Simulation summary

* BaSe3 (barium triselenide) (P4mm): r2SCAN+rVV10 calculated Eg 0.0 eV [experiment: BaSe3 (P-421m): band gap 1.6 eV (powder, optical absorption edge)]
* C32H32N2 (P-1): r2SCAN+rVV10 calculated Eg 2.5 eV
* Y3BSe6 (Cmc21): HSE06 calculated Eg 2.4 eV
* Au3 K1 Te2 (P-3m1): HSE06 calculated Eg 1.3 eV
* YbO2 (ytterbium dioxide) (C2/m): HSE06 calculated Eg 4.5 eV
* Al2 Cu4 Mg1 Ti1 (P4/mmm): r2SCAN calculated Eg 0.0 eV
* BiCdSe2I (C2/m): GW (G0W0@r2SCAN) calculated Eg 2.1 eV
* C2 Ce6 Cl3 N1 (C2/m): HSE06 calculated Eg 0.0 eV
* C26H18Mn4N20O10 (P-1): HSE06 calculated Eg 0.4 eV
* As4 P1 Sc5 (I4/m): r2SCAN calculated Eg 0.0 eV
* Cl6 Hf1 In1 Na1 (P-31c): r2SCAN+rVV10 calculated Eg 2.7 eV
* C20H15NS (P21): HSE06 calculated Eg 3.4 eV
* Ba2Fe2O5 (dibarium ferrite) (P4/mmm): HSE06 calculated Eg 2.5 eV
* Ta2Be3Al (P63/mmc): r2SCAN calculated Eg 0.0 eV
* Al1 Co3 Si5 (C2/c): HSE06 calculated Eg 0.0 eV
* Mg1 O25 Ti14 (C2/c): HSE06 calculated Eg 1.2 eV
* B2 La1 Li1 O6 Rb2 (P21/c): HSE06 calculated Eg 5.8 eV
* As2 Pd1 Ti2 (P63/mmc): r2SCAN calculated Eg 0.0 eV
* Am1 O15 Sr4 Ti5 (C2/m): HSE06 calculated Eg 0.1 eV
* Na3AgBr4 (Pm-3m): r2SCAN+rVV10 calculated Eg 1.9 eV
* Mn2 Rh1 Se4 (Cm): HSE06 calculated Eg 0.0 eV
* CuMoO4 (P21/c): HSE06 calculated Eg 3.8 eV
* BaAlGeH (P3m1): HSE06 calculated Eg 1.2 eV
* La2 Pd1 Pt1 Sn4 (Pm): r2SCAN calculated Eg 0.0 eV